Computed values

Compound; Space group; System; Theory; Remark; Result; observed
calcium scandium oxide (Ca₄Sc₆O₁₃); I4̄3m; -; TM; -; atomic volume 18.1 Å^3/atom; -
HfGeS4; I41/a; -; DFT (r2SCAN); without LO-TO splitting; ω_max(Γ) 407 cm-1; -
Ba-Pd-Zn compound BaPdZn₃; I4mm; -; r2SCAN-L; -; atomic volume 21.9 Å^3/atom; -
KLi₂PO₃S; Cm; -; DFT (r2SCAN); -; formation energy from the elements -2.15 eV/atom; -
Ti3Pt3Ge2Si; P3m1; -; DFT (r2SCAN); -; "lattice parameter a 4.185 angstrom; lattice parameter c 10.26 angstrom; theoretical density 9.625 g/cc; ⟨d_NN⟩ 2.546 angstrom"; -
Mg6Ga2N; Fm-3m; -; DFT (r2SCAN); -; formation energy from the elements -0.30 eV/atom; -
rubidium scandium telluride (RbScTe₂); P3̄m1; -; DFT (PBEsol); -; electron effective mass 0.61 m0; -
Ge5SSe3Te; R3m; -1% biaxial strain in the (0001) plane; DFT (PBEsol); doubtful: it relaxed to a cell whose proportions differ from the given one's by over 8%; "strain energy 1.561 meV/atom; mean in-plane stress σ_∥ (positive = tensile) -1.151 GPa"; -
Mg-Y-Ir-Ga compound MgYIr₂Ga₂; P3̄m1; -; SevenNet-0 (machine-learned potential); -; lowest optical-branch frequency at the BZ center (negative for an imaginary mode) 63.12 cm-1; -
La₂Br₄ICl; Amm2; -; DFT (r2SCAN); -; "arithmetic mean of the Voigt and Reuss shear moduli 9.41 GPa; VRH Young's modulus 23.46 GPa; maximum phonon frequency at Γ (simulation cell) 213.8 cm-1; mixing energy relative to LaBr₂I and LaBr₂Cl in the Cmcm structure 7.000 meV/atom; Poisson's ratio ν_H in the Hill approximation 0.247; speed of sound (longitudinal, polycrystalline) 2.444 km s⁻¹"; -
rock salt tantalum carbide; Fm3̄m; uniaxial strain ∥ [110]: +3%; HSEsol; -; atomic volume 11.0 Å^3/atom; unstrained TaC (Fm-3m): volume 11.04 Å³/atom (diffraction)
Zr₃ON; R32; -; hybrid DFT (HSE06); -; calculated band-gap energy 0.00 eV; -